Compound	Symmetry	Case	experimental value	Method	Remark	Result
HfNbC2	R-3m	-	-	DFT-r2SCAN	-	formation enthalpy -0.88 eV atom⁻¹
rhombohedral VCo2Ni	R-3m, No. 166	-	-	r2SCAN, at 300 K with vibrations	-	phonon-corrected volume V at room temperature from the r2SCAN meta-GGA 10.99 Å3/atom
Sr6Mg23	Fm-3m	-	-	r2SCAN, quasi-harmonic to first order	-	direction-averaged linear expansion coefficient αL(300 K) computed with the r2SCAN functional 20.3 ppm/°C; average Grüneisen parameter at room temperature (r2SCAN) 1.26; isochoric temperature derivative of pressure at room temperature from r2SCAN 1.76 MPa/K
ThB12	Fm-3m	-	-	the Boltzmann equation for a metal (on r2SCAN's electron-phonon coupling, with PBEsol's spin-orbit correction)	-	r2SCAN electron mean free path at room temperature, including any spin-orbit correction 24.3 nm; phonon contribution to the electrical resistivity at room temperature at the r2SCAN level, with any spin-orbit coupling (SOC) correction included 6.09 μΩ-cm; line resistivity at 8 nm linewidth and 300 K (square cross-section, r2SCAN with any spin-orbit coupling correction) 15.6 μΩ-cm; electron Drude lifetime τD at room temperature from r2SCAN, with spin–orbit correction if any 23.4 fs; resistivity along the most resistive direction divided by that along the least resistive (r²SCAN, any spin-orbit correction included) 1.00; electrical resistivity due to phonon scattering at room temperature in the direction of highest conductivity (r²SCAN plus any spin-orbit coupling correction) 6.09 μΩ-cm
monoclinic Fe7Ge3 (11-2)	C2/m, No. 12	-	-	DFT-r2SCAN	-	surface energy γ 1.39 J m-2
triclinic Sr6YMn(BO3)6	P-1, No. 2	-	-	r2SCAN+U	without scattering by spins	a-axis lattice thermal conductivity κ_lat at room temperature (r2SCAN+U, phonon BTE) 1.95 W m⁻¹ K⁻¹; b-axis κL at room temperature from the phonon BTE with r2SCAN+U 1.91 W m⁻¹ K⁻¹; r²SCAN+U Boltzmann transport lattice thermal conductivity κ_lat along [001] at room temperature 1.84 W m⁻¹ K⁻¹; largest eigenvalue of κ_lat (r2SCAN+U, phonon BTE, T = 300 K) 2.06 W m⁻¹ K⁻¹; directionally averaged isotopically pure lattice thermal conductivity κ_lat at room temperature from the Boltzmann transport equation with r²SCAN+U 1.94 W m⁻¹ K⁻¹
monoclinic ordered ZnGeAs0.5P1.5	C2, No. 5	-	-	AMSET without the carriers' screening of phonons (r2SCAN's bands fitted to HSE06's, with spin-orbit coupling)	-	μe (AMSET, 300 K) 653 cm² V⁻¹ s⁻¹; n-type PF_max at room temperature calculated with AMSET 50.5 μW/(cm K²); thermoelectric power from AMSET for 10¹⁹ electrons/cm³ at room temperature -308 μV K⁻¹; zT_max (n-type, 300 K, assumed κ_lat) 0.85; AMSET-calculated n-type mobility at room temperature along the axis with the second-highest mobility 593 cm² V⁻¹ s⁻¹; intrinsic electron–polar-phonon scattering rate at room temperature 6.1 per ps
monoclinic BeP2	C2/c, No. 15	-	BeP2 (phase not stated): density 2.49 g/cm³	DFT-HSE06	-	calculated minimum vertical gap between the valence and conduction bands 1.64 eV; crystal density 2.51 g/cm³; signed distance to the hull of all other phases (positive above) -226 meV atom⁻¹
monoclinic KTbPdO3	C2/m, No. 12	-	-	DFT-HSE06	4f levels left out	calculated minimum vertical gap between the valence and conduction bands 2.77 eV
monoclinic ordered Mg0.4Hg0.2Zn0.4Se	C2, No. 5	-	-	DFT-HSE06	-	formation enthalpy -0.97 eV atom⁻¹
wulfenite (PbMoO4)	I41/a, No. 88	-	highest zone-centre phonon 866 cm⁻¹ (powder, Raman)	r2SCANh	without LO-TO splitting	highest Γ-point phonon frequency 906 1/cm
tetragonal ZnBeSi2N4	I-4, No. 82	-	-	DFT-r2SCAN	-	lattice thermal conductivity along the a axis at room temperature from the Boltzmann transport equation with r2SCAN 48.91 W m⁻¹ K⁻¹; lattice thermal conductivity along the b axis at room temperature (BTE, r2SCAN) 48.91 W m⁻¹ K⁻¹; lattice thermal conductivity κL in the c direction at room temperature from the phonon BTE with the r2SCAN functional 61.39 W m⁻¹ K⁻¹; MFP below which phonons contribute 50% of κ_lat at room temperature (r²SCAN, BTE) 235.7 nm; isotropic average of the lattice thermal conductivity tensor at room temperature without isotopic disorder (phonon Boltzmann equation, r2SCAN meta-GGA) 58.35 W m⁻¹ K⁻¹; four-phonon contribution to the total scattering rate of heat-carrying phonons at room temperature (BTE, r2SCAN) 2.1 %
rhombohedral CsNi4Sb2	R-3m, No. 166	-	-	DFT-r2SCAN	-	crystal density 7.04 g/cm³; signed distance to the hull of all other phases (positive above) 19 meV atom⁻¹; cohesive energy per atom 3.71 eV atom⁻¹; density of states at the Fermi level 0.73 per eV per atom
orthorhombic ZrGe	Pnma, No. 62	-	-	DFT-r2SCAN	-	cell volume per atom 18.8 Å3/atom
TiCuSiAs	P4/nmm	(112) surface	-	DFT-PBEsol	-	surface energy γ 1.38 J m-2
ZrNiIr	Imma	(103) surface, no spin	-	DFT-r2SCAN	-	work function Φ 4.14 eV